Simulation summary

Within r²SCAN+rVV10, scandium tungsten arsenide (ScWAs3) (Cm) is found to have a cell volume per atom of 18.4 Å^3/atom.

Within hybrid DFT (HSE06), B2O2S (Cm) is found to have a computed smallest valence-to-conduction band separation at the same k-point of 5.13 eV.

strontium magnesium indium oxide (SrMgIn2O5) (P-6m2) was studied in DFT (r2SCAN), where its E_form equals -2.21 eV/atom.

Within DFT (r2SCAN), cobalt zinc silicide (CoZn2Si) (P2_1) is found to have a cell volume per atom of 12.3 Å^3/atom.

TaNbSi2N6 (Pmm2) was studied in DFT (r2SCAN), where its net spin moment equals 0.00 μ_B/atom.

Within DFT (r2SCAN), Cr6Ga3CN2 (P6_3/mcm) is found to have a bulk modulus K of 138 GPa.

Co2BPSe6 (R3) was studied in r²SCAN+rVV10, where its cell volume per atom equals 18.9 Å^3/atom.

Within DFT (r2SCAN), Mn2FeRhSi (P21) is found to have a largest local moment of 3.75 Bohr magnetons, a magnetization of 1.12 T, an absolute value of the spin polarization at EF of 2 % and a magnetic energy difference ΔE = E_other − EFM (lowest-energy other order) of -32 meV per magnetic atom.

sodium lithium iron oxide (Na3LiFe4O12) (R3) was studied in DFT (r2SCAN), where its shear modulus G equals 47 GPa and its modulus of elasticity equals 121 GPa.

Within hybrid DFT (HSE06), NH4CuF3 (Fdd2) is found to have a computed smallest valence-to-conduction band separation at the same k-point of 4.41 eV.

Within DFT (r2SCAN), the V-Mn-Ni compound V5MnNi2 (P-4m2) is found to have a largest local moment of 2.77 Bohr magnetons, a magnetization of 0.00 T and an absolute value of the spin polarization at EF of 0.00 %.

copper manganese scandium oxide (Cu5MnSc6O13) (P-6m2) was studied in r²SCAN+U (remark: the magnetic order is undecided), where its largest local moment equals 3.11 Bohr magnetons and its magnetization equals 0.00 T.

Within hybrid DFT (HSE06), Ti2InN (P63/mmc) is found to have a computed VBM–CBM gap of 0.00 eV. Measurements on Ti2InN (P63/mmc) find a band gap of 0 eV (Cr2AlC type, a metal, no gap).

indium gallium nitride (InGa3N4) (Pmn2_1) was studied in a photovoltaic cell's simulation (drift-diffusion, with HSE06's gap and AMSET on r²SCAN's bands), where its monochromatic cell efficiency η at 520 nm equals 54.6 %, its fill factor (FF) under a 520 nm laser equals 79 %, its short-circuit current per unit incident power under 520 nm laser illumination equals 376 mA/W and its open-circuit voltage under 520 nm laser illumination equals 1.84 V.

Within DFT-PBEsol, titanium manganese nitride (Ti3Mn3N) (Fd-3m) is found to have a crystal density of 6.50 g cm⁻³, a formation energy with respect to competing phases of 17 meV/atom and a total density of states (TDOS) at EF of 0.61 per eV per atom.

barium yttrium phosphide (Ba3Y2P4) (P-1) was studied in DFT (r2SCAN), where its computed VBM–CBM gap equals 0.00 eV.

CrSnS2 (P2/c) was studied in DFT (r2SCAN), where its E_form equals -0.75 eV/atom.

Within DFT (r2SCAN), Ag11Mg11Fe3AlO3F39 (P1) is found to have a cell volume per atom of 12.0 Å^3/atom.

zinc gallium oxide (Zn2Ga2O5) (P-1) was studied in DFT (r2SCAN), where its net spin moment equals 0.00 μ_B/atom.

Within r²SCAN+U, titanium oxide (Ti4O5) (I4/m) is found to have a crystal density of 4.74 g cm⁻³ and a formation energy with respect to competing phases of 14 meV/atom.

Within DFT (r2SCAN), the (001) facet of manganese aluminum nitride (MnAl3N4) (P-4m2) is found to have a γ_surf of 2.51 J/m².

SrGa2GeN4 (Cc) was studied in DFT (r2SCAN), where its net spin moment equals 0.00 μ_B/atom.

SnSiS3 (P2_1/m) was studied in rev-vdW-DF2, where its E_form equals -0.58 eV/atom.

Within r²SCAN+U+rVV10, bismuth magnesium oxide (Bi2Mg2O5) (Pnma) (ISPIN = 1) is found to have a crystal density of 7.51 g cm⁻³.

the Ti-Mo-Ga compound TiMo4Ga2 (R-3m) was studied in DFT (r2SCAN) (remark: the magnetic order is undecided), where its net spin moment equals 0.07 μ_B/atom.

Within DFT (r2SCAN), vanadium nitride (VN) (P6_3/mmc) is found to have a cell volume per atom of 8.5 Å^3/atom. Experimentally, VN (Fm-3m) has a volume of 8.82 Å³/atom (293 K, diffraction).

Within DFT (r2SCAN), AlSiAsTe(100) (F-43m) is found to have a γ_surf of 0.24 J/m².

Within r²SCAN+U, titanium iridium fluoride (TiIrF5) (Cmmm) is found to have a crystal density of 4.60 g cm⁻³, a formation energy with respect to competing phases of 103 meV/atom and a total density of states (TDOS) at EF of 0.13 per eV per atom.

Within r²SCAN+U, magnesium nickel zirconium oxide (MgNiZrO4) (P4_122) is found to have a formation energy with respect to competing phases of 148 meV/atom.

The (112) facet of Ta-Os-Au compound Ta24Os5Au3 (C222) was studied in DFT (r2SCAN), where its γ_surf equals 3.03 J/m².

lutetium manganese oxide (Lu2MnO4) (Pbca) was studied in r²SCAN+U, where its E_form equals -3.32 eV/atom.

Within DFT (r2SCAN), niobium chromium gallium nitride (Nb3CrGaN) (P2_13) is found to have an E_form of -0.62 eV/atom.